DFT results

GaMg6Sb in Pmm2 was studied in r²SCAN+D3(BJ), where its DOS within ~0.4 eV of EF equals 0.408 states/eV per atom.
Within PBE, Ge4Mo3Si4W in I4mm (remark: doubtful: it includes the strain energy of another functional's geometry) is found to have a ΔHf of -0.17 eV/atom.
the (100) AgInSe2 surface in P4/nmm (5.9 Å film) was studied in PBEsol+D3(BJ), where its DOS within ~0.2 eV of EF equals 0.590 states/eV per atom.
Within PBE, the (0001) corundum-type In2S3 surface (11.9 Å film) is found to have a surface energy per unit area of 0.13 J m-2.
Within rev-vdW-DF2, a neutral Hf monovacancy (site 3 of 3) in C2Hf3N2Ti in R3m (32-atom cell) is found to have a DOS within ~0.4 eV of EF of 0.177 states/eV per atom.
Within PBE, the (11-20) AlGaN2 surface in P3m1 (9.4 Å film) (remark: doubtful: it includes the strain energy of another functional's geometry) is found to have a surface energy per unit area of 2.01 J m-2.
Within PET-OMat-S (machine-learned potential), a neutral Hf monovacancy in C14 Al2Hf (36-atom cell, Hf-rich) is found to have a formation enthalpy of 2.73 eV.
In on the Sn site in S3SnSr in Pnma (25% In) was studied in PBEsol (remark: doubtful), where its total spin magnetic moment of the cell equals 0.467 μB and its maximum site-projected spin moment equals 0.112 μB.
Within SevenNet-l3i5 (machine-learned potential), Hf5N8Si in R-3m is found to have a Voigt–Reuss–Hill shear modulus of 66.76 GPa, a modulus of elasticity (Hill average) of 180.6 GPa, an elastic constant C11 of 324.3 GPa, an elastic constant C12 of 161.3 GPa, an elastic constant C13 of 142.5 GPa and an elastic constant C33 of 301.8 GPa.
Within HSE06, Pb2ZrTiO6 in Cm is found to have a theoretical widest gap in the density of states around EF of 3.857 eV and a theoretical energy gap between occupied and unoccupied states of 3.857 eV.
Within HSE03, a neutral Ge monovacancy (next to 1 Ge and 3 Si) in Ge2Si3 in C2/m (30-atom cell) is found to have a theoretical energy gap between occupied and unoccupied states of 0.000 eV.
Within MACE-MPA-0+D3(BJ) (machine-learned potential), PtS2Se2Zr in Pm (remark: without LO-TO splitting) is found to have an ω_max(Γ) of 348 cm^-1.
The (010) surface of NbW in Cmmm (11.4 Å film) was studied in r2SCAN (remark: doubtful: it includes the strain energy of another functional's geometry), where its surface energy per unit area equals 2.82 J m-2.
Within r2SCAN, the (010) surface of Sc3In2N5 in Immm (4.5 Å film) is found to have an average distance from each atom to its closest neighbor of 2.193 Å, a height difference between the highest and lowest nuclei in the film of 2.384 Å and a minimum nearest-neighbour distance of 2.105 Å.
Within PBE, Hg on the In site (4-fold site) in In7Pt3 in Im-3m (7.14% Hg) is found to have a DOS within ~0.4 eV of EF of 0.301 states/eV per atom.
The (010) surface of SnGeO4 in P21/c (9.3 Å film) was studied in revPBE, where its surface energy per unit area equals 0.72 J m-2.
Within MACE-MPA-0 (machine-learned potential), neutral antisite Al on the As sublattice (site 1 of 6) in AlAs6In5 in P1 (24-atom cell, from the pure elements) is found to have a formation enthalpy of 1.50 eV.
Bi substituting for Mo in BaMo6S8 in R-3 (16.7% Bi) was studied in LDA, where its DOS within ~0.4 eV of EF equals 0.419 states/eV per atom.
Ga on the Si site in C2GeSi in R3m (1 in 7) was studied in SCAN (remark: doubtful: it includes the strain energy of another functional's geometry), where its substitution energy equals 0.79 eV.
CaS in R-3m (under +1.2% of biaxial strain in the (111) plane) was studied in HSE06@PBE, where its theoretical widest gap in the density of states around EF equals 3.567 eV and its theoretical energy gap between occupied and unoccupied states equals 3.567 eV. In the lab, unstrained CaS (Fm-3m) shows a band gap of 4.4 eV (indirect).
Within LDA, a 2D form of beta-OPb in Pbcm (2 layers) is found to have a theoretical lowest direct band-gap energy E_dir of 2.528 eV. Measurements on bulk OPb (P4/nmm) find a smallest direct gap of 2.84 eV (300 K, optical absorption).
The (10-10) surface of 1T-RhTe2 in P-3m1 (10.2 Å film) was studied in PET-OMAD-S (machine-learned potential), where its surface energy per unit area equals 0.81 J m-2.
A neutral N-on-C antisite in Ti2CN in Pmmn (32-atom cell, from the pure elements) was studied in PBEsol, where its formation enthalpy equals -2.00 eV.
Within HSE06@PBE, NaS2Y in R-3m is found to have a theoretical lowest direct band-gap energy E_dir of 4.262 eV.